Fe2Mo3O8 (P63mc) was studied in DFT-r2SCAN, where its ΔHf equals -1.88 eV atom⁻¹.

palmierite-type V2Ba3O8 was studied in PBE0, where its ΔHf equals -3.01 eV atom⁻¹.

In experiments on AgY (Pm-3m), the formation enthalpy is -53.6 kJ/mol. Within rVV10, B2 AgY is found to have a ΔHf of -0.35 eV atom⁻¹.

Sn5Ba (No. 191) was studied in BLYP, where its ΔHf equals -0.16 eV atom⁻¹.

Measurements on HfCo (Pm-3m) find a formation enthalpy of -85.6 kJ/mol (298 K, direct synthesis calorimetry). Within BEEF-vdW, B2 HfCo (Pm-3m) is found to have a ΔHf of -0.39 eV atom⁻¹.

VTl3S4 (No. 217) was studied in DFT-HSE06, where its ΔHf equals -0.67 eV atom⁻¹.

In the lab, MoF5 (C2/m) shows a formation enthalpy of -1387.4 kJ/mol (monoclinic, 298 K). Within LAK, MoF5 (C2/m) is found to have a ΔHf of -2.81 eV atom⁻¹.

Within revTPSS, Fe2As (P4/nmm) is found to have a ΔHf of -0.08 eV atom⁻¹.

When PbCsI3 (Pnma) is measured, the formation enthalpy is -538.9 kJ/mol (solution calorimetry in DMSO). γ-PbCsI3 (No. 62) was studied in RPBE, where its ΔHf equals -1.05 eV atom⁻¹.

As measured, MgMoO4 (C2/m) has a formation enthalpy of -329.9 kcal/mol, or -2.384 eV/atom (298 K). Within optB88-vdW, β-MgMoO4 (C2/m) is found to have a ΔHf of -2.56 eV atom⁻¹.

As measured, InSb (F-43m) has a formation enthalpy of -30.5 kJ/mol, or -0.158 eV/atom (zincblende, 300 K). Within revPBE+D3, zinc-blende InSb (No. 216) is found to have a ΔHf of 0.01 eV atom⁻¹.

Experiment gives Cr2N (P-31m) a formation enthalpy of -131.8 kJ/mol (298.15 K). Cr2N (No. 162) was studied in BEEF-vdW, where its ΔHf equals -0.31 eV atom⁻¹.

Within PBE0, Rh2Si (No. 62) is found to have a ΔHf of -0.96 eV atom⁻¹.

Experimentally, V2C (β, hexagonal, P63/mmc) has a formation enthalpy of -147.4 kJ/mol (298 K). alpha-V2C was studied in BEEF-vdW, where its ΔHf equals -0.45 eV atom⁻¹.

Within rVV10, Hg3Bi2S2Cl8 (No. 12) is found to have a ΔHf of -0.86 eV atom⁻¹.

Dy2Ba3P4S16 (No. 60) was studied in DFT-PBE, where its ΔHf equals -1.19 eV atom⁻¹.